GGA-PBEsol run on GeSi2O6 in C2 finished: atomic volume = 13 Å^3/atom
PET-MAD-S 1.6 (machine-learned potential) run on CuPt3 in Pmmm, external pressure of 7.5 GPa finished: atomic volume = 14 Å^3/atom
optB88-vdW run on WOS in P-6m2 finished: atomic volume = 15 Å^3/atom
r²SCAN run on tantalum nitride in P63/mmc, (0001) plane strained biaxially by -4.5%, remaining dimensions unchanged (remark: without LO-TO splitting) finished: top zone-centre optical mode = 646 cm-1
GGA-PBE run on brizziite (sodium antimonate), -1.2% (0001) biaxial strain finished: relative change in the (0001) interplanar spacing = 0.658 %
GGA-PBEsol run on InAl5As3P3 in P1, uniaxially strained by +2.4% along [100] finished: E(ε) − E(0) = 4.246 meV/atom, σ (uniaxial, tension positive) = 2.566 GPa
GGA-PBEsol run on Sb6STe8, two-dimensional structure, under an in-plane biaxial strain of +0.8% finished: EA = 4.5 eV
GGA-PBEsol run on rock-salt lithium chloride in Fm-3m, +1.5% (110) biaxial strain finished: effective mass of electrons = 0.46 m_e
DFT-LDA run on SnCu2P2Cl2 in Fmm2 (remark: doubtful: it includes the strain energy of another functional's geometry) finished: enthalpy of formation = -0.3 eV per atom
GGA-PBE run on HfTiSr2O6 in Fm-3m (remark: doubtful: it includes the strain energy of another functional's geometry) finished: enthalpy of formation = -3.3 eV per atom
PET-OMat-S (machine-learned potential) run on InBAsSb in Pmm2 (remark: doubtful: it relaxed to a cell whose proportions differ from the given one's by over 8%) finished: frequency of the lowest Γ-point optical mode (negative values denote imaginary frequencies) = 54.65 cm-1
SCAN run on Cu2ZnSnS4 in Pmn21 (remark: doubtful: it includes the strain energy of another functional's geometry) finished: enthalpy of formation = -0.6 eV per atom [experiment: Cu2ZnSnS4 (I-4): formation enthalpy -468 kJ/mol (at 298 K, by reaction calorimetry from simple sulphides)]
vdW-DF-C09 run on ZnCd2MgSe4 in Cm finished: reciprocal of the direction-averaged inverse hole effective mass = 0.267 m_e
GGA-PBE run on indium tantalate in Cmmm, in the InVO4 lattice finished: reciprocal of the direction-averaged inverse hole effective mass = 1.820 m_e
PET-OMat-S (machine-learned potential) run on hafnium titanate in Pmmm, shear strain of +2.25% between the [001] and [100] directions finished: E(ε) − E(0) = 1.898 meV/atom, shear stress = 2.289 GPa
r²SCAN run on SnHfSr2O6 in P4/m finished: reciprocal of the direction-averaged inverse hole effective mass = 1.166 m_e